When SrSb2Te4 (P21/m, No. 11) is calculated with r²SCAN, the magnetization M is 0.00 Bohr magnetons per atom.
We ran r2SCAN+U on CuAuVO5 (Cmme) and found that its maximum atomic magnetic moment μ_max is 0.61 μB, its magnetization is 0.00 T and its magnetic energy difference ΔE = E_other − E_FM (lowest-energy other order) is -9.3 meV per magnetic atom.
We ran r2SCAN+rVV10 on Ti2OSe2 (P63/m, No. 176) and found that its cell volume per atom is 17.9 Å^3/atom.
We ran r2SCAN+rVV10 on AgBi2Te4 (P-3m1) and found that its calculated density is 7.54 g cm⁻³, its energy relative to competing phases is 41 meV/atom, its energy of cohesion is 2.78 eV per atom and its Fermi-level density of states is 0.38 per eV per atom.
We ran r2SCAN+rVV10 on MnSi2Bi (P2/m, No. 10) and found that its cell volume per atom is 17.3 Å^3/atom.
When YNbPd2Se5 (Pmm2, No. 25) is calculated with r2SCAN+rVV10, the magnetic energy difference ΔE = E_other − E_FM (lowest-energy other order) is -5 meV per magnetic atom.
When CsCe(CN2)2 (C2/c, No. 15) is calculated with r²SCAN, the incompressibility is 43 GPa.
When Sr2NiGa5Si (Amm2, No. 38) is calculated with r²SCAN, the cell volume per atom is 20.0 Å^3/atom.
When CoRh2 (Pnma) is calculated with r²SCAN, the cell volume per atom is 13.0 Å^3/atom.
We ran r²SCAN on Nb2FeCo (C2/m, No. 12) (remark: the magnetic order is undecided) and found that its magnetization M is 0.54 Bohr magnetons per atom.
When TaFe2C (I4/mmm) is calculated with r²SCAN, the maximum atomic magnetic moment μ_max is 2.57 μB, the magnetization is 1.25 T, the Fermi-level spin polarization magnitude is 11 % and the magnetic energy difference ΔE = E_other − E_FM (lowest-energy other order) is 53 meV per magnetic atom.
When Mg2(BO3)(OH) (P21, No. 4) is calculated with r2SCAN+rVV10, the rigidity modulus is 23 GPa and the modulus of elasticity in tension is 53 GPa.
We ran r²SCAN on WNiB (P-62m, No. 189) and found that its calculated density is 13.65 g cm⁻³, its energy of cohesion is 6.55 eV per atom and its Fermi-level density of states is 0.577 per eV per atom.
We ran r²SCAN on Ba3MoOSe4 (P-1) and found that its maximum atomic magnetic moment μ_max is 0.17 μB, its magnetization is 0.00 T, its Fermi-level spin polarization magnitude is 0.00 % and its magnetic energy difference ΔE = E_other − E_FM (lowest-energy other order) is -21 meV per magnetic atom.
When Sr3YAs3 (R3c, No. 161) (spin-unpolarized) is calculated with r²SCAN, the enthalpy of formation is -1.48 eV per atom.
When a (110)-oriented Ti6Sn2O surface (I4/mmm, No. 139) is calculated with r²SCAN, the γ_surf is 1.53 J/m^2.
When Li3SrGaSe4 (Pca21, No. 29) is calculated with r²SCAN, the calculated density is 3.72 g cm⁻³ and the energy of cohesion is 3.56 eV per atom.
We ran r²SCAN on Ba2NiThO6 (R-3m, No. 166) and found that its calculated density is 7.01 g cm⁻³, its energy relative to competing phases is 76 meV/atom and its energy of cohesion is 5.89 eV per atom.
When FeAlSi (P4mm) is calculated with r²SCAN, the cell volume per atom is 13.6 Å^3/atom.
We ran r2SCAN+rVV10 on Ti3CTe (Imma, No. 74) and found that its enthalpy of formation is -0.68 eV per atom.
When YPSe3 (P-1, No. 2) is calculated with r2SCAN+rVV10, the cell volume per atom is 24.9 Å^3/atom.
We ran r²SCAN on a (210)-oriented SrO2 surface (Pa-3, No. 205) and found that its γ_surf is 0.63 J/m^2.
When BaSiBi2 (P21) is calculated with r²SCAN, the enthalpy of formation is -0.45 eV per atom.
Experiment gives Co2TaAl (Fm-3m) a saturation moment per atom of 0.375 μB. When Co2TaAl (Fm-3m) is calculated with PBEsol, the magnetization M is 0.49 Bohr magnetons per atom.